Simulation summary

When Ca2ZnN2 (I4/mmm) (at 8 GPa) is calculated with GW (G₀W₀@PBE), the theoretical band gap is 1.29 eV. Measurements on Ca2ZnN2 (I4/mmm) find an optical gap of 1.6 eV (roughly, an indirect gap, at 300 K, by diffuse reflectance, on a polycrystal).
When rutile-type IrO₂ is calculated with PBEsol, the product of resistivity and electron mean free path along the c direction is 15.62 10⁻¹⁶ Ω m².
We ran PBEsol on α-NaCoO₂ and found that its c44 is 77.30 GPa, its Hill-averaged Poisson ratio is 0.246, its polycrystalline longitudinal sound velocity is 7.407 km/s, its transverse elastic wave velocity in the polycrystal is 4.300 km/s and its elastic Debye temperature θD is 675.8 K.
We ran PBEsol on B2 YZn (Pm-3m) (+2% biaxial strain in the (001) plane) and found that its electronic density of states near the Fermi level (within about 0.2 eV) is 1.122 states/eV per atom, its average band velocity magnitude at EF is 2.920 10⁵ m/s, its orientationally averaged unscreened plasma frequency is 3.975 eV, its intraband plasma energy for polarisation parallel to the basal plane is 4.138 eV, its c-axis Drude plasma frequency is 3.627 eV and its ρ × λ (directional average) is 11.46 10⁻¹⁶ Ω m².
We ran PBE+D3(BJ) on ordered Cd₀.₅Zn₀.₅Se (P-4m2, No. 115) (-3% uniaxial strain along [001]) and found that its E(ε) − E(0) is 2.349 meV per atom and its σ (uniaxial, tension positive) is -0.920 GPa.
When D022 TiAl3 (I4/mmm) (at 3 GPa) is calculated with PBEsol, the relative volume change is -2.521 %.
When TiWC (R3m, No. 160) is calculated with PBE, the electronic density of states near the Fermi level (within about 0.2 eV) is 0.702 states/eV per atom and the average band velocity magnitude at EF is 2.602 10⁵ m/s.
We ran LDA on cubic Rb₂S (at 6 GPa) and found that its volume per atom is 29.5 Å³/atom. Experiment gives Rb2S (Fm-3m) at ambient pressure a volume of 37.31 Å³/atom (diffraction).
When TiAu₂Al (Fm-3m, No. 225) is calculated with WC (remark: doubtful), the average band velocity magnitude at EF is 4.238 10⁵ m/s.
We ran PET-OMAD-S (machine-learned potential) on shandite-type Ni₃Pb₂Se₂ and found that its Hill shear modulus is 24.45 GPa, its aggregate Young's modulus Y (VRH) is 64.86 GPa, its c11 is 86.07 GPa, its c12 is 47.88 GPa, its c13 is 49.50 GPa and its c33 is 96.30 GPa.
When AlB2-type VB₂ is calculated with PBEsol, the elastic Debye temperature θD is 1163 K. In the lab, it shows a Debye temperature of 880 K.
We ran PBEsol on HSE06 bands + spin-orbit coupling on zinc-blende AlP (F-43m) and found that its spherically averaged electron mobility μn (300 K) is 521.6 cm² V⁻¹ s⁻¹, its electron mobility along the stress direction at 300 K is 521.6 cm² V⁻¹ s⁻¹, its mean electron mobility transverse to the applied stress at 300 K is 521.6 cm² V⁻¹ s⁻¹, its hole mobility μh at 300 K (averaged over directions) is 96.74 cm² V⁻¹ s⁻¹, its longitudinal hole mobility μh (along the stress, T = 300 K) is 96.74 cm² V⁻¹ s⁻¹ and its mean hole mobility transverse to the applied stress at 300 K is 96.74 cm² V⁻¹ s⁻¹. When AlP (F-43m) is measured, the electron mobility is 80 cm²/(V s) (zincblende, 300 K, intrinsic).
We ran LDA (VWN) on YRu₂P₂ (I4/mmm, No. 139) and found that its electronic density of states near the Fermi level (within about 0.2 eV) is 0.373 states/eV per atom.
We ran MEAM (force field) on fcc Ca (Fm-3m) (+2% biaxial strain in the (111) plane) and found that its E(ε) − E(0) is 3.487 meV per atom and its mean in-plane stress (negative in compression) is 0.614 GPa.
We ran WC on ScAuGe (P6₃mc, No. 186) (remark: doubtful) and found that its electronic density of states near the Fermi level (within about 0.2 eV) is 0.181 states/eV per atom.
We ran PBE on BeZn3S4 (P-43m) and found that its bulk modulus B0 is 75 GPa.
We ran PBEsol on NbMo (Pm-3m) and found that its mass density is 9.630 g/cm³, its avg. NN distance rNN is 2.766 Å, its avg. distance from Mo to its 8 NNs is 2.766 Å and its avg. distance from Nb to its 8 NNs is 2.766 Å.
We ran HSE06@PBE on beta-NaN₃ (+1.6% biaxial strain in the (0001) plane) and found that its theoretical direct gap Eg,dir is 5.821 eV.
When Mg₃Sb₂ (P-3m1, No. 164) (+1.5% biaxial strain in the (0001) plane) is calculated with SevenNet-l3i5+D3(BJ) (machine-learned potential), the volume per atom is 26.0 Å³/atom. In experiments on unstrained Mg3Sb2 (P-3m1), the volume is 26.18 Å³/atom (diffraction).
When CuAu-ordered Ga₀.₅Al₀.₅As (+0.8% uniaxial strain along [001]) is calculated with PBEsol, the hole conductivity effective mass (directional harmonic mean) is 0.147 m_e, the Hill shear modulus is 41.14 GPa, the aggregate Young's modulus Y (VRH) is 103.2 GPa, the c11 is 133.7 GPa and the c12 is 25.69 GPa.
We ran PET-OMAD-S (machine-learned potential) on Cs2IBr (P4/mmm) and found that its ΔH_mix relative to CsBr (Pm-3m) and CsI (Pm-3m) is 14.82 meV per atom.
We ran PBE+D3(BJ) on InAl₃Sb₂As₂ (P-4m2, No. 115) and found that its formation energy per atom is -0.17 eV per atom.
We ran PW91 on γ-VH₂ and found that its volume per atom is 6.2 Å³/atom. In experiments on it, the volume is 6.49 Å³/atom (diffraction).
When anatase TiO₂ is calculated with HSE03, the theoretical band gap is 3.28 eV. As measured, it has a band gap of 3.26 eV (anatase, powder, 300 K, UV-VIS-NIR reflection spectroscopy).